Compound  Symmetry  System  Theory  Theoretical band gap E$_{g}$ [eV]  measured
Sr2InNbO6  Amm2  -  DFT (PBE)  1.9  -
ordered Ba$_{0.5}$Sr$_{0.5}$ZrO$_{3}$  I$\bar{4}$2m, #121  -  HSE06@PBE  5.3  -
Mg$_{2}$PCl  P3m1, #156  -  HSE06 hybrid DFT  2.6  -
Al4PAs2Sb  Pmm2  on the lattice of Ga4PAs2Sb  HSE06 hybrid DFT  1.3  -
GaAlO3  Cm  +0.5% biaxial strain in the (001) plane  HSE06@PBE  4.7  GaAlO3 (alloy, R-3c): band gap = 6.45 eV (film, XPS energy-loss onset)
TaWCo$_{6}$  P$\bar{6}$m2, #187  (11$\bar{2}$0) biaxial strain, ε = +0.75%  AM05  0.0  -
GeSi$_{2}$N$_{4}$  Imma, #74  applied [010]–[001] shear of +2.25%  rev-vdW-DF2  1.9  -
CuAu-I Al$_{0.5}$Ga$_{0.5}$As  -  -  HSE06@PBE  1.6  -
PtNiGeSi  P2$_{1}$/m, #11  uniaxial strain ∥ [010]: +3%, transverse dimensions constant  r2SCAN meta-GGA  0.0  -
Ge4SSe3  Pm  -1% biaxial strain in the (001) plane  HSE06@PBE  1.0  GeS0.25Se0.75 (alloy, Pnma): band gap = 1.27 eV (nanostructure, diffuse reflectance)
CdZnF4  Cmmm  -3% uniaxial strain along [100], other dimensions held  DFT-LDA  2.9  -
GaN  P63/mmc  -  GW (G0W0 from PBE)  2.2  GaN (adamantine): band gap = 3.4 eV (300 K)
VNI  Cmmm, #65  under 6 GPa pressure  optB86b-vdW  0.0  -
Zn5S3SeTe  C222  -  PBE0  3.1  -
LiAlW2O8  P2  -  HSE06@PBE  4.8  -
Ga$_{2}$Al$_{2}$GeO$_{8}$  Cm, #8  -2% uniaxial strain parallel to [001]  DFT (PBE)  3.0  -